DFT results

Experimentally, In2Ge2O7 (C2/m) has a volume of 12.73 Å³/atom (300 K, diffraction). With r2SCAN, we obtain for thortveitite-type In2Ge2O7 [C2/m] (no spin) a volume of 13.0 Å³/atom.

Calculations on NbRuO4 [No. 12] (spin-paired calculation) with r2SCAN yield a volume of 11.1 Å³/atom.

Calculations on ZrZnGa2 [P4/mmm] with r2SCAN yield a volume of 16.5 Å³/atom.

With r2SCAN+rVV10, we obtain for SiSeS [P21/c] a volume of 24.6 Å³/atom.

Calculations on Zr2CoNi [Amm2] with r2SCAN yield a volume of 16.4 Å³/atom.

Experiment gives Sr2Cu6P5 (I4/mmm) a volume of 16.06 Å³/atom (293 K, diffraction). With r2SCAN, we obtain for Sr2Cu6P5 [I4/mmm] a volume of 15.8 Å³/atom.

Experimentally, CaSi2 (P-3m1) has a volume of 22.25 Å³/atom (diffraction). With r2SCAN, we obtain for EuGe2-type calcium disilicide a volume of 21.4 Å³/atom.

With r2SCAN, we obtain for TmTlTe2 [No. 166] a volume of 34.1 Å³/atom.